Ag3As2Cs3 (space group R-3m, #166) by mTASK -> calculated energy gap 2.53 eV
(010)-oriented GeNiSc surface (space group Pnma, #62), 4.0 Å slab by HSE06 hybrid DFT -> calculated energy gap 0.34 eV
Pt2Au, (0001) film, about 14 Å thick ({111} on the underlying cubic axes), with Ni for the outermost Pt by HSE06 hybrid DFT -> calculated energy gap 0.00 eV
CuTe2Ti6, slab model of the (10-10) surface, ≈12-Å-thick layer with the outermost Ti substituted by Hf, indices in the ordered crystal's lattice basis by GGA-PBEsol -> calculated energy gap 0.00 eV
BrF3K2Pd (space group Amm2, #38) by HSE06 hybrid DFT -> calculated energy gap 2.79 eV
Zr6CN2 (space group P-31m), (10-10) surface, 9.8 Å film by r²SCAN+SOC -> calculated energy gap 0.00 eV
(11-20)-oriented HfNiP surface (space group P63/mmc, #194), 7.4 Å slab by GGA-PBEsol -> calculated energy gap 0.00 eV
AgFr2NaS2 (space group C2/m, #12) by GGA-PBEsol -> calculated energy gap 1.50 eV
TaTi2Sn2Se10 (space group C2/m), sheet, 1 layer by HSE06+D3(BJ) -> calculated energy gap 0.00 eV
(110)-oriented AgBiF2S surface (space group Cmcm, #63), 11.0 Å slab by GGA-PBEsol (remark: doubtful: the cells may differ in a second way, such as a distortion that only some of them made, so their differences needn't come from the stated change) -> calculated energy gap 2.54 eV
RuCoNi2 (space group R-3m) by HSE06 hybrid DFT -> calculated energy gap 0.00 eV
YB6 (space group Pm-3m) by HSE06 hybrid DFT -> calculated energy gap 0.00 eV
AuNbRh (space group I4mm, #107) by OFR2 -> calculated energy gap 0.00 eV
Ir2MgSn2, slab model of the (10-10) surface, ca. 12 Å thick, in the ordered crystal's own setting by mTASK -> calculated energy gap 0.00 eV
MoCrAs3P (space group Cm) by HSEsol -> calculated energy gap 0.00 eV
(110)-oriented AgO8P3 surface (space group C2/m, #12), 8.2 Å slab by HISS -> calculated energy gap 6.01 eV
(11-20)-oriented BaSb2Zn2 surface (space group P-3m1, #164), 9.1 Å slab by HSE06 hybrid DFT -> calculated energy gap 1.22 eV
(001)-oriented PdTa2 surface (space group P4/nmm, #129), 9.3 Å slab by GGA-PBEsol -> calculated energy gap 0.00 eV
(311)-oriented Mn3Pt surface (space group Pm-3m, #221), 4.3 Å slab by HSEsol -> calculated energy gap 0.00 eV; vs experimental value: bulk Mn3Pt (cubic L1_2, Pm-3m): band gap 0 eV (metallic, no gap)
ordered SrPb2I2.5Br3.5 (space group Pm, #6) by TASK -> calculated energy gap 3.73 eV
Bi2NiPdZr2 (space group Pmm2, #25) by DFT-LDA -> calculated energy gap 0.00 eV
(100)-oriented Ag2Al surface (space group C2/m, #12), 19.8 Å slab by r2SCAN meta-GGA -> calculated energy gap 0.00 eV
RhSiTa (space group Pnma, #62) by GGA-PBEsol -> calculated energy gap 0.00 eV
Pb2Sn2SeS3 (space group Cmmm) by vdW-DF2 -> calculated energy gap 0.00 eV